[r2SCAN] niobium dioxyfluoride (Cc): lattice thermal conductivity along a at 300 K by the Boltzmann equation in r2SCAN = 3.05 W/(m K), lattice thermal conductivity along b at 300 K by the Boltzmann equation in r2SCAN = 3.05 W/(m K), lattice thermal conductivity along c at 300 K by the Boltzmann equation in r2SCAN = 3.81 W/(m K), free path beyond which half of the heat is carried at 300 K by the Boltzmann equation in r2SCAN = 4.2 nm, mean lattice thermal conductivity with one isotope of each element at 300 K by the Boltzmann equation in r2SCAN = 3.31 W/(m K), share of the heat-carrying phonons' scattering that is by four-phonon collisions at 300 K by the Boltzmann equation in r2SCAN = 16.0 %
[r2SCAN] TaNbO4 (C2/m): lattice thermal conductivity along a at 300 K by the Boltzmann equation in r2SCAN = 9.92 W/(m K), lattice thermal conductivity along b at 300 K by the Boltzmann equation in r2SCAN = 14.79 W/(m K), lattice thermal conductivity along c at 300 K by the Boltzmann equation in r2SCAN = 9.54 W/(m K), free path beyond which half of the heat is carried at 300 K by the Boltzmann equation in r2SCAN = 59.3 nm, mean lattice thermal conductivity with one isotope of each element at 300 K by the Boltzmann equation in r2SCAN = 11.30 W/(m K), share of the heat-carrying phonons' scattering that is by four-phonon collisions at 300 K by the Boltzmann equation in r2SCAN = 4.5 %
[r2SCAN] BaZnPF (P4/nmm): lattice thermal conductivity along a at 300 K by the Boltzmann equation in r2SCAN = 5.33 W/(m K), lattice thermal conductivity along b at 300 K by the Boltzmann equation in r2SCAN = 5.33 W/(m K), lattice thermal conductivity along c at 300 K by the Boltzmann equation in r2SCAN = 3.77 W/(m K), free path beyond which half of the heat is carried at 300 K by the Boltzmann equation in r2SCAN = 29.7 nm, mean lattice thermal conductivity with one isotope of each element at 300 K by the Boltzmann equation in r2SCAN = 4.87 W/(m K), share of the heat-carrying phonons' scattering that is by four-phonon collisions at 300 K by the Boltzmann equation in r2SCAN = 7.0 %
[r2SCAN+rVV10] MgZn4Se5 (P3m1): lattice thermal conductivity along a at 300 K by the Boltzmann equation in r2SCAN = 13.95 W/(m K), lattice thermal conductivity along b at 300 K by the Boltzmann equation in r2SCAN = 13.95 W/(m K), lattice thermal conductivity along c at 300 K by the Boltzmann equation in r2SCAN = 8.97 W/(m K), free path beyond which half of the heat is carried at 300 K by the Boltzmann equation in r2SCAN = 93.2 nm, mean lattice thermal conductivity with one isotope of each element at 300 K by the Boltzmann equation in r2SCAN = 12.95 W/(m K), share of the heat-carrying phonons' scattering that is by four-phonon collisions at 300 K by the Boltzmann equation in r2SCAN = 15.3 %
[r2SCAN] wurtzite BP (P63mc): lattice thermal conductivity along a at 300 K by the Boltzmann equation in r2SCAN = 427.02 W/(m K), lattice thermal conductivity along b at 300 K by the Boltzmann equation in r2SCAN = 427.02 W/(m K), lattice thermal conductivity along c at 300 K by the Boltzmann equation in r2SCAN = 347.39 W/(m K), free path beyond which half of the heat is carried at 300 K by the Boltzmann equation in r2SCAN = 625.4 nm, mean lattice thermal conductivity with one isotope of each element at 300 K by the Boltzmann equation in r2SCAN = 435.01 W/(m K), share of the heat-carrying phonons' scattering that is by four-phonon collisions at 300 K by the Boltzmann equation in r2SCAN = 1.9 % [experimental value: BP (F-43m): thermal conductivity = 350 W/(m K) (300 K), thermal conductivity = 540 W/(m K)]
[r2SCAN] PbTi2O5 (Pmmn): lattice thermal conductivity along a at 300 K by the Boltzmann equation in r2SCAN = 4.02 W/(m K), lattice thermal conductivity along b at 300 K by the Boltzmann equation in r2SCAN = 3.02 W/(m K), lattice thermal conductivity along c at 300 K by the Boltzmann equation in r2SCAN = 1.37 W/(m K), free path beyond which half of the heat is carried at 300 K by the Boltzmann equation in r2SCAN = 3.0 nm, mean lattice thermal conductivity with one isotope of each element at 300 K by the Boltzmann equation in r2SCAN = 2.82 W/(m K), share of the heat-carrying phonons' scattering that is by four-phonon collisions at 300 K by the Boltzmann equation in r2SCAN = 16.4 %
[r2SCAN+rVV10] Bi2Te2S (R-3m): lattice thermal conductivity along a at 300 K by the Boltzmann equation in r2SCAN = 2.87 W/(m K), lattice thermal conductivity along b at 300 K by the Boltzmann equation in r2SCAN = 2.87 W/(m K), lattice thermal conductivity along c at 300 K by the Boltzmann equation in r2SCAN = 0.74 W/(m K), free path beyond which half of the heat is carried at 300 K by the Boltzmann equation in r2SCAN = 37.7 nm, mean lattice thermal conductivity with one isotope of each element at 300 K by the Boltzmann equation in r2SCAN = 2.17 W/(m K), share of the heat-carrying phonons' scattering that is by four-phonon collisions at 300 K by the Boltzmann equation in r2SCAN = 11.0 %
[r2SCAN] AgCuAl2S4 (I-42m): lattice thermal conductivity along a at 300 K by the Boltzmann equation in r2SCAN = 4.16 W/(m K), lattice thermal conductivity along b at 300 K by the Boltzmann equation in r2SCAN = 4.16 W/(m K), lattice thermal conductivity along c at 300 K by the Boltzmann equation in r2SCAN = 1.99 W/(m K), free path beyond which half of the heat is carried at 300 K by the Boltzmann equation in r2SCAN = 18.4 nm, mean lattice thermal conductivity with one isotope of each element at 300 K by the Boltzmann equation in r2SCAN = 3.45 W/(m K), share of the heat-carrying phonons' scattering that is by four-phonon collisions at 300 K by the Boltzmann equation in r2SCAN = 18.9 %
[r2SCAN+rVV10] PbSb2Te4 (R-3m): lattice thermal conductivity along a at 300 K by the Boltzmann equation in r2SCAN = 1.32 W/(m K), lattice thermal conductivity along b at 300 K by the Boltzmann equation in r2SCAN = 1.32 W/(m K), lattice thermal conductivity along c at 300 K by the Boltzmann equation in r2SCAN = 0.56 W/(m K), free path beyond which half of the heat is carried at 300 K by the Boltzmann equation in r2SCAN = 8.8 nm, mean lattice thermal conductivity with one isotope of each element at 300 K by the Boltzmann equation in r2SCAN = 1.07 W/(m K), share of the heat-carrying phonons' scattering that is by four-phonon collisions at 300 K by the Boltzmann equation in r2SCAN = 10.7 %
[r2SCAN+rVV10] RbLiSe (P4/nmm): lattice thermal conductivity along a at 300 K by the Boltzmann equation in r2SCAN = 2.77 W/(m K), lattice thermal conductivity along b at 300 K by the Boltzmann equation in r2SCAN = 2.77 W/(m K), lattice thermal conductivity along c at 300 K by the Boltzmann equation in r2SCAN = 1.44 W/(m K), free path beyond which half of the heat is carried at 300 K by the Boltzmann equation in r2SCAN = 15.2 nm, mean lattice thermal conductivity with one isotope of each element at 300 K by the Boltzmann equation in r2SCAN = 2.38 W/(m K), share of the heat-carrying phonons' scattering that is by four-phonon collisions at 300 K by the Boltzmann equation in r2SCAN = 13.2 %
[r2SCAN+rVV10] CuGa2AsS2 (I-4m2): lattice thermal conductivity along a at 300 K by the Boltzmann equation in r2SCAN = 12.95 W/(m K), lattice thermal conductivity along b at 300 K by the Boltzmann equation in r2SCAN = 12.95 W/(m K), lattice thermal conductivity along c at 300 K by the Boltzmann equation in r2SCAN = 8.64 W/(m K), free path beyond which half of the heat is carried at 300 K by the Boltzmann equation in r2SCAN = 166.6 nm, mean lattice thermal conductivity with one isotope of each element at 300 K by the Boltzmann equation in r2SCAN = 11.61 W/(m K), share of the heat-carrying phonons' scattering that is by four-phonon collisions at 300 K by the Boltzmann equation in r2SCAN = 13.5 %
[r2SCAN] chalcopyrite BeGeAs2: lattice thermal conductivity along a at 300 K by the Boltzmann equation in r2SCAN = 46.36 W/(m K), lattice thermal conductivity along b at 300 K by the Boltzmann equation in r2SCAN = 46.36 W/(m K), lattice thermal conductivity along c at 300 K by the Boltzmann equation in r2SCAN = 45.25 W/(m K), free path beyond which half of the heat is carried at 300 K by the Boltzmann equation in r2SCAN = 333.9 nm, mean lattice thermal conductivity with one isotope of each element at 300 K by the Boltzmann equation in r2SCAN = 48.71 W/(m K), share of the heat-carrying phonons' scattering that is by four-phonon collisions at 300 K by the Boltzmann equation in r2SCAN = 6.0 %
[r2SCAN+rVV10] Cd2TeSe (P-4m2): lattice thermal conductivity along a at 300 K by the Boltzmann equation in r2SCAN = 3.57 W/(m K), lattice thermal conductivity along b at 300 K by the Boltzmann equation in r2SCAN = 3.57 W/(m K), lattice thermal conductivity along c at 300 K by the Boltzmann equation in r2SCAN = 3.38 W/(m K), free path beyond which half of the heat is carried at 300 K by the Boltzmann equation in r2SCAN = 69.2 nm, mean lattice thermal conductivity with one isotope of each element at 300 K by the Boltzmann equation in r2SCAN = 3.54 W/(m K), share of the heat-carrying phonons' scattering that is by four-phonon collisions at 300 K by the Boltzmann equation in r2SCAN = 30.9 %
[r2SCAN+rVV10] Cd4ZnSe5 (R3m): lattice thermal conductivity along a at 300 K by the Boltzmann equation in r2SCAN = 4.10 W/(m K), lattice thermal conductivity along b at 300 K by the Boltzmann equation in r2SCAN = 4.10 W/(m K), lattice thermal conductivity along c at 300 K by the Boltzmann equation in r2SCAN = 3.70 W/(m K), free path beyond which half of the heat is carried at 300 K by the Boltzmann equation in r2SCAN = 87.7 nm, mean lattice thermal conductivity with one isotope of each element at 300 K by the Boltzmann equation in r2SCAN = 4.03 W/(m K), share of the heat-carrying phonons' scattering that is by four-phonon collisions at 300 K by the Boltzmann equation in r2SCAN = 33.0 %
[r2SCAN+rVV10] Ca3PbSe4 (Pmmm): lattice thermal conductivity along a at 300 K by the Boltzmann equation in r2SCAN = 4.52 W/(m K), lattice thermal conductivity along b at 300 K by the Boltzmann equation in r2SCAN = 6.15 W/(m K), lattice thermal conductivity along c at 300 K by the Boltzmann equation in r2SCAN = 3.98 W/(m K), free path beyond which half of the heat is carried at 300 K by the Boltzmann equation in r2SCAN = 37.0 nm, mean lattice thermal conductivity with one isotope of each element at 300 K by the Boltzmann equation in r2SCAN = 4.99 W/(m K), share of the heat-carrying phonons' scattering that is by four-phonon collisions at 300 K by the Boltzmann equation in r2SCAN = 10.5 %
[r2SCAN] MgBeGe2As4 (I-4): lattice thermal conductivity along a at 300 K by the Boltzmann equation in r2SCAN = 22.83 W/(m K), lattice thermal conductivity along b at 300 K by the Boltzmann equation in r2SCAN = 22.83 W/(m K), lattice thermal conductivity along c at 300 K by the Boltzmann equation in r2SCAN = 21.66 W/(m K), free path beyond which half of the heat is carried at 300 K by the Boltzmann equation in r2SCAN = 341.1 nm, mean lattice thermal conductivity with one isotope of each element at 300 K by the Boltzmann equation in r2SCAN = 22.97 W/(m K), share of the heat-carrying phonons' scattering that is by four-phonon collisions at 300 K by the Boltzmann equation in r2SCAN = 8.1 %
[r2SCAN] Zn5In2S8 (I-4m2): lattice thermal conductivity along a at 300 K by the Boltzmann equation in r2SCAN = 9.65 W/(m K), lattice thermal conductivity along b at 300 K by the Boltzmann equation in r2SCAN = 9.65 W/(m K), lattice thermal conductivity along c at 300 K by the Boltzmann equation in r2SCAN = 10.39 W/(m K), free path beyond which half of the heat is carried at 300 K by the Boltzmann equation in r2SCAN = 153.1 nm, mean lattice thermal conductivity with one isotope of each element at 300 K by the Boltzmann equation in r2SCAN = 10.09 W/(m K), share of the heat-carrying phonons' scattering that is by four-phonon collisions at 300 K by the Boltzmann equation in r2SCAN = 10.5 %
[r2SCAN] Mg2CdZnO4 (I-42m): lattice thermal conductivity along a at 300 K by the Boltzmann equation in r2SCAN = 25.45 W/(m K), lattice thermal conductivity along b at 300 K by the Boltzmann equation in r2SCAN = 25.45 W/(m K), lattice thermal conductivity along c at 300 K by the Boltzmann equation in r2SCAN = 14.47 W/(m K), free path beyond which half of the heat is carried at 300 K by the Boltzmann equation in r2SCAN = 71.7 nm, mean lattice thermal conductivity with one isotope of each element at 300 K by the Boltzmann equation in r2SCAN = 23.00 W/(m K), share of the heat-carrying phonons' scattering that is by four-phonon collisions at 300 K by the Boltzmann equation in r2SCAN = 6.6 %
[r2SCAN+rVV10] alpha-GeSe (Pnma): lattice thermal conductivity along a at 300 K by the Boltzmann equation in r2SCAN = 1.40 W/(m K), lattice thermal conductivity along b at 300 K by the Boltzmann equation in r2SCAN = 8.93 W/(m K), lattice thermal conductivity along c at 300 K by the Boltzmann equation in r2SCAN = 3.67 W/(m K), free path beyond which half of the heat is carried at 300 K by the Boltzmann equation in r2SCAN = 24.0 nm, mean lattice thermal conductivity with one isotope of each element at 300 K by the Boltzmann equation in r2SCAN = 4.90 W/(m K), share of the heat-carrying phonons' scattering that is by four-phonon collisions at 300 K by the Boltzmann equation in r2SCAN = 12.0 % [experimental value: thermal conductivity = 1.57 W/(m K) (polycrystal, 94% dense, 300 K, laser flash), thermal conductivity = 2.2 W/(m K) (polycrystal, 300 K)]
[r2SCAN] CuTaO3 (C2/m): lattice thermal conductivity along a at 300 K by the Boltzmann equation in r2SCAN = 3.45 W/(m K), lattice thermal conductivity along b at 300 K by the Boltzmann equation in r2SCAN = 2.52 W/(m K), lattice thermal conductivity along c at 300 K by the Boltzmann equation in r2SCAN = 3.29 W/(m K), free path beyond which half of the heat is carried at 300 K by the Boltzmann equation in r2SCAN = 44.0 nm, mean lattice thermal conductivity with one isotope of each element at 300 K by the Boltzmann equation in r2SCAN = 3.09 W/(m K), share of the heat-carrying phonons' scattering that is by four-phonon collisions at 300 K by the Boltzmann equation in r2SCAN = 17.3 %
[r2SCAN] Hf2(CN2)N2 (P-3m1): lattice thermal conductivity along a at 300 K by the Boltzmann equation in r2SCAN = 3.79 W/(m K), lattice thermal conductivity along b at 300 K by the Boltzmann equation in r2SCAN = 3.79 W/(m K), lattice thermal conductivity along c at 300 K by the Boltzmann equation in r2SCAN = 3.21 W/(m K), free path beyond which half of the heat is carried at 300 K by the Boltzmann equation in r2SCAN = 9.8 nm, mean lattice thermal conductivity with one isotope of each element at 300 K by the Boltzmann equation in r2SCAN = 3.60 W/(m K), share of the heat-carrying phonons' scattering that is by four-phonon collisions at 300 K by the Boltzmann equation in r2SCAN = 22.2 %
[r2SCAN] Mg2HgCdSe4 (I-42m): lattice thermal conductivity along a at 300 K by the Boltzmann equation in r2SCAN = 2.53 W/(m K), lattice thermal conductivity along b at 300 K by the Boltzmann equation in r2SCAN = 2.53 W/(m K), lattice thermal conductivity along c at 300 K by the Boltzmann equation in r2SCAN = 1.50 W/(m K), free path beyond which half of the heat is carried at 300 K by the Boltzmann equation in r2SCAN = 20.8 nm, mean lattice thermal conductivity with one isotope of each element at 300 K by the Boltzmann equation in r2SCAN = 2.23 W/(m K), share of the heat-carrying phonons' scattering that is by four-phonon collisions at 300 K by the Boltzmann equation in r2SCAN = 25.1 %
[r2SCAN] Ti2VO5 (C2/c) (remark: without scattering by spins): lattice thermal conductivity along a at 300 K by the Boltzmann equation in r2SCAN = 8.75 W/(m K), lattice thermal conductivity along b at 300 K by the Boltzmann equation in r2SCAN = 9.14 W/(m K), lattice thermal conductivity along c at 300 K by the Boltzmann equation in r2SCAN = 10.43 W/(m K), mean lattice thermal conductivity with one isotope of each element at 300 K by the Boltzmann equation in r2SCAN = 9.50 W/(m K), lattice thermal conductivity in its best direction at 300 K by the Boltzmann equation in r2SCAN = 10.53 W/(m K)
[r2SCAN] Zn3Ti2O7 (Cmc21): lattice thermal conductivity along a at 300 K by the Boltzmann equation in r2SCAN = 2.70 W/(m K), lattice thermal conductivity along b at 300 K by the Boltzmann equation in r2SCAN = 3.05 W/(m K), lattice thermal conductivity along c at 300 K by the Boltzmann equation in r2SCAN = 2.96 W/(m K), free path beyond which half of the heat is carried at 300 K by the Boltzmann equation in r2SCAN = 15.7 nm, mean lattice thermal conductivity with one isotope of each element at 300 K by the Boltzmann equation in r2SCAN = 2.91 W/(m K), share of the heat-carrying phonons' scattering that is by four-phonon collisions at 300 K by the Boltzmann equation in r2SCAN = 11.3 %
[r2SCAN+D4] ZrS3 (P21/m): lattice thermal conductivity along a at 300 K by the Boltzmann equation in r2SCAN = 11.38 W/(m K), lattice thermal conductivity along b at 300 K by the Boltzmann equation in r2SCAN = 23.38 W/(m K), lattice thermal conductivity along c at 300 K by the Boltzmann equation in r2SCAN = 1.59 W/(m K), share of the heat-carrying phonons' scattering that is by four-phonon collisions at 300 K by the Boltzmann equation in r2SCAN = 10.0 %, free path beyond which half of the heat is carried at 300 K by the Boltzmann equation in r2SCAN = 67.6 nm, mean lattice thermal conductivity with one isotope of each element at 300 K by the Boltzmann equation in r2SCAN = 12.26 W/(m K)
[r2SCAN+rVV10] spinel magnesium indium sulfide: lattice thermal conductivity along a at 300 K by the Boltzmann equation in r2SCAN = 7.03 W/(m K), lattice thermal conductivity along b at 300 K by the Boltzmann equation in r2SCAN = 7.03 W/(m K), lattice thermal conductivity along c at 300 K by the Boltzmann equation in r2SCAN = 7.03 W/(m K), free path beyond which half of the heat is carried at 300 K by the Boltzmann equation in r2SCAN = 137.9 nm, mean lattice thermal conductivity with one isotope of each element at 300 K by the Boltzmann equation in r2SCAN = 7.05 W/(m K), share of the heat-carrying phonons' scattering that is by four-phonon collisions in r2SCAN with dispersion forces at 300 K = 8.2 %
[r2SCAN+rVV10] Zn3BeS4 (R3m): lattice thermal conductivity along a at 300 K by the Boltzmann equation in r2SCAN = 21.25 W/(m K), lattice thermal conductivity along b at 300 K by the Boltzmann equation in r2SCAN = 21.25 W/(m K), lattice thermal conductivity along c at 300 K by the Boltzmann equation in r2SCAN = 18.02 W/(m K), free path beyond which half of the heat is carried at 300 K by the Boltzmann equation in r2SCAN = 170.6 nm, mean lattice thermal conductivity with one isotope of each element at 300 K by the Boltzmann equation in r2SCAN = 21.70 W/(m K), share of the heat-carrying phonons' scattering that is by four-phonon collisions at 300 K by the Boltzmann equation in r2SCAN = 12.4 %
[r2SCAN] YMoO3 (Pnma) (remark: without scattering by spins): lattice thermal conductivity along a at 300 K by the Boltzmann equation in r2SCAN = 3.27 W/(m K), lattice thermal conductivity along b at 300 K by the Boltzmann equation in r2SCAN = 2.63 W/(m K), lattice thermal conductivity along c at 300 K by the Boltzmann equation in r2SCAN = 2.67 W/(m K), mean lattice thermal conductivity with one isotope of each element at 300 K by the Boltzmann equation in r2SCAN = 2.88 W/(m K), lattice thermal conductivity in its best direction at 300 K by the Boltzmann equation in r2SCAN = 3.27 W/(m K)
[r2SCAN] InGaAl2O6 (C2/c): lattice thermal conductivity along a at 300 K by the Boltzmann equation in r2SCAN = 5.83 W/(m K), lattice thermal conductivity along b at 300 K by the Boltzmann equation in r2SCAN = 5.40 W/(m K), lattice thermal conductivity along c at 300 K by the Boltzmann equation in r2SCAN = 7.48 W/(m K), free path beyond which half of the heat is carried at 300 K by the Boltzmann equation in r2SCAN = 48.4 nm, mean lattice thermal conductivity with one isotope of each element at 300 K by the Boltzmann equation in r2SCAN = 6.32 W/(m K), share of the heat-carrying phonons' scattering that is by four-phonon collisions at 300 K by the Boltzmann equation in r2SCAN = 5.4 %
[r2SCAN] FeTi2O5 (Cmcm) (remark: without scattering by spins): lattice thermal conductivity along a at 300 K by the Boltzmann equation in r2SCAN = 7.47 W/(m K), lattice thermal conductivity along b at 300 K by the Boltzmann equation in r2SCAN = 6.94 W/(m K), lattice thermal conductivity along c at 300 K by the Boltzmann equation in r2SCAN = 6.10 W/(m K), mean lattice thermal conductivity with one isotope of each element at 300 K by the Boltzmann equation in r2SCAN = 6.85 W/(m K), lattice thermal conductivity in its best direction at 300 K by the Boltzmann equation in r2SCAN = 7.47 W/(m K)
[r2SCAN+rVV10] 4H-tin diselenide (P63mc): lattice thermal conductivity along a at 300 K by the Boltzmann equation in r2SCAN = 9.80 W/(m K), lattice thermal conductivity along b at 300 K by the Boltzmann equation in r2SCAN = 9.80 W/(m K), lattice thermal conductivity along c at 300 K by the Boltzmann equation in r2SCAN = 1.48 W/(m K), free path beyond which half of the heat is carried at 300 K by the Boltzmann equation in r2SCAN = 32.9 nm, mean lattice thermal conductivity with one isotope of each element at 300 K by the Boltzmann equation in r2SCAN = 7.17 W/(m K), share of the heat-carrying phonons' scattering that is by four-phonon collisions at 300 K by the Boltzmann equation in r2SCAN = 4.9 % [experimental value: SnSe2 (P-3m1): thermal conductivity = 6.9 W/(m K) (single crystal, in the basal plane, 300 K, laser flash), thermal conductivity = 0.9 W/(m K) (single crystal, along c, 300 K, laser flash)]
[r2SCAN] GaAlSb2 (R3m): lattice thermal conductivity along a at 300 K by the Boltzmann equation in r2SCAN = 42.22 W/(m K), lattice thermal conductivity along b at 300 K by the Boltzmann equation in r2SCAN = 42.22 W/(m K), lattice thermal conductivity along c at 300 K by the Boltzmann equation in r2SCAN = 38.71 W/(m K), free path beyond which half of the heat is carried at 300 K by the Boltzmann equation in r2SCAN = 847.3 nm, mean lattice thermal conductivity with one isotope of each element at 300 K by the Boltzmann equation in r2SCAN = 41.96 W/(m K), share of the heat-carrying phonons' scattering that is by four-phonon collisions at 300 K by the Boltzmann equation in r2SCAN = 16.7 %